{"compound": "NbF2Cl2", "space_group": "P2/c", "system": "at 4.5 GPa", "method": "rVV10", "lowest optical phonon at the zone centre (negative if imaginary) [cm⁻¹]": 69.83}
{"compound": "Ga5C3N", "space_group": "P6_3mc", "method": "PBEsol", "lowest optical phonon at the zone centre (negative if imaginary) [cm⁻¹]": 49.08}
{"compound": "Ta2Cu", "space_group": "I4/mcm", "method": "PET-OMat-S (machine-learned potential)", "lowest optical phonon at the zone centre (negative if imaginary) [cm⁻¹]": 85.01}
{"compound": "kesterite-type Cu2ZnGeTe4", "experimental value": "thermal conductivity = 3.8 W/(m K) (295 K, less the electrons' part, lattice part)", "method": "PBEsol", "lowest optical phonon at the zone centre (negative if imaginary) [cm⁻¹]": 53.06, "mean lattice thermal conductivity at 300 K [W/(m K)]": 10.44, "lattice thermal conductivity across the c axis at 300 K [W/(m K)]": 10.71, "lattice thermal conductivity along the c axis at 300 K [W/(m K)]": 9.904, "mean lattice thermal conductivity at 300 K with a single isotope of each element [W/(m K)]": 10.72}
{"compound": "Sc2Te2S", "space_group": "R-3m", "method": "r²SCAN+D3(BJ)", "lowest optical phonon at the zone centre (negative if imaginary) [cm⁻¹]": 57.03}
{"compound": "Ta2Co", "space_group": "I4/mcm", "system": "+2% biaxial strain in the (110) plane", "method": "EAM (force field)", "lowest optical phonon at the zone centre (negative if imaginary) [cm⁻¹]": 59.65}
{"compound": "Nb6As5P", "space_group": "P-62m", "system": "on the lattice of Mo6As5P", "method": "PBEsol", "lowest optical phonon at the zone centre (negative if imaginary) [cm⁻¹]": 137.2}
{"compound": "CoPtB2", "space_group": "Amm2", "system": "on the lattice of CoNiB2", "method": "PBEsol", "lowest optical phonon at the zone centre (negative if imaginary) [cm⁻¹]": 257.6}
{"compound": "ordered HgSe0.4Te0.6", "space_group": "R3m", "system": "+1.5% uniaxial strain along [1-100]", "method": "GAM", "lowest optical phonon at the zone centre (negative if imaginary) [cm⁻¹]": 15.66}
{"compound": "Y3LuCo4", "space_group": "Cm", "system": "at 7.5 GPa", "method": "r2SCAN", "lowest optical phonon at the zone centre (negative if imaginary) [cm⁻¹]": 91.33}
{"compound": "SrBrI", "space_group": "C2/m", "method": "rVV10", "lowest optical phonon at the zone centre (negative if imaginary) [cm⁻¹]": 23.34}
{"compound": "YRhAgZn", "space_group": "F-43m", "method": "PBEsol", "lowest optical phonon at the zone centre (negative if imaginary) [cm⁻¹]": 87.75}